| Compound | Symmetry | System | Functional | Remark | Result | observed |
|---|---|---|---|---|---|---|
| Ta2NbCo9 | P-3m1 | (0001) surface, 6.3 Å film | PET-OMat-S (machine-learned potential) | - | surface energy γ 2.43 J/m2 | - |
| hexagonal gallium telluride | P63/mmc | isolated sheet, 4-layer | PBEsol+D3(BJ) | - | calculated minimum direct band gap 0.866 eV | GaTe (P63/mmc): smallest direct gap = 1.45 eV (film, optical transmission) |
| rutile MnF2 | P42/mnm | (001) surface, 9.9 Å film | PBEsol+U | not the ground state | electron affinity (EA) 2.60 eV | - |
| LaCuSb2 | P4/nmm | (100) surface, 8.7 Å film | PBE+D3 | doubtful: it includes the strain energy of another functional's geometry | surface energy γ 1.10 J/m2 | - |
| Co4Pd3 | C2/m | Pd-site Cu (site 2 of 2), Cu doping level: 6.67% | PBEsol | - | net magnetic moment of the simulation cell (spin only) 39.58 Bohr magnetons; max. atomic spin moment m_s 1.848 Bohr magnetons | - |
| ScInAlN3 | Imm2 | - | PET-OMAD-S (machine-learned potential) | - | V/N 10.7 Å^3/atom | - |
| ordered W0.5Mo0.5Se2 | Pmma | isolated sheet, number of layers: 1 | LDA | - | hole effective mass (harmonic mean over directions) 0.584 m₀ | - |
| HfZrSe3Te | P3m1 | Te-site S, substitution level 1/4 | LDA | - | electronic density of states near the Fermi level (within about 0.4 eV) 0.172 states/eV per atom | - |
| HgTe | - | (110) film, about 7 Å thick, with Se for the outermost Te | PBE | - | mean nearest-neighbour distance 2.727 Å; thickness d from the bottommost to the topmost atom 4.618 Å; substituent–host nearest-neighbor distance in the film 2.685 Å | - |
| TiTaAl4 | Amm2 | (010) facet, 3.9 Å thick film | PET-OMat-S (machine-learned potential) | - | surface energy γ 1.75 J/m2 | - |
| PdAg2 | C2/m | (100) facet, 9.2 Å thick film | PBE | doubtful: it includes the strain energy of another functional's geometry | surface energy γ 1.01 J/m2 | - |
| chalcopyrite zinc tin arsenide | - | (110) facet, 6.2 Å thick film | HSE06 | - | electron affinity (EA) 4.69 eV | - |
| W5Mo2 | Fmmm | (100) facet, 6.3 Å thick film | r2SCAN | - | mean nearest-neighbour distance 2.538 Å; separation of the film's two opposite outermost atomic planes 4.559 Å; minimum nearest-neighbour distance 2.496 Å | - |
| Bi4Sb2Te9 | C2/m | sheet, 1 layer | HSE06 | - | calculated band gap E_g 1.14 eV | - |
| TiNbP2 | Imm2 | (100) facet, 8.3 Å thick film | PBEsol | doubtful: it includes the strain energy of another functional's geometry | surface energy γ 2.67 J/m2 | - |
| NaSn2As2 | R-3m | - | PBE | - | V/N 26.8 Å^3/atom | volume = 25.55 Å³/atom (diffraction) |
| Y8BiSb3S6 | P-6m2 | - | PET-OMat-S (machine-learned potential) | - | ω_max(Γ) of the simulation cell 322.7 cm-1; Y4Sb2S3–Y4Bi2S3 mixing energy (P-6m2 endmembers as reference) 4.976 meV/atom | - |
| In2GaSb2Bi | Imm2 | (010) facet, 9.2 Å thick film | PBEsol | - | mean nearest-neighbour distance 2.758 Å; separation of the film's two opposite outermost atomic planes 7.563 Å; minimum nearest-neighbour distance 2.693 Å | - |
| sodium tellurite | P-3 | - | PBE | doubtful: it includes the strain energy of another functional's geometry | ΔH_f -1.33 eV/atom | Na2TeO3 (P21/c): formation enthalpy = -1003 kJ/mol |
| cadmium hafnate | Cm | neutral Hf monovacancy (7-fold site), 30 atoms per supercell, pure elements as reference | PBE | doubtful | formation enthalpy 12.61 eV | - |
| VWSi4 | Cmmm | (010) facet, 15.6 Å thick film | PBE+rVV10L | - | workfunction 4.39 eV | - |
| Mg3S2Te | P31m | - | PBE | doubtful | hole effective mass (harmonic mean over directions) 1.016 m₀ | - |
| pyrite-type palladium diarsenide | - | (001) facet, 9.0 Å thick film | MACE-MPA-0 (machine-learned potential) | - | surface energy γ 0.67 J/m2 | - |
| Fe | Fm-3m | - | r2SCAN+rVV10 | doubtful | electronic density of states near the Fermi level (within about 0.2 eV) 1.572 states/eV per atom; mean magnitude of the group velocity on the Fermi surface 3.830 10⁵ m/s | - |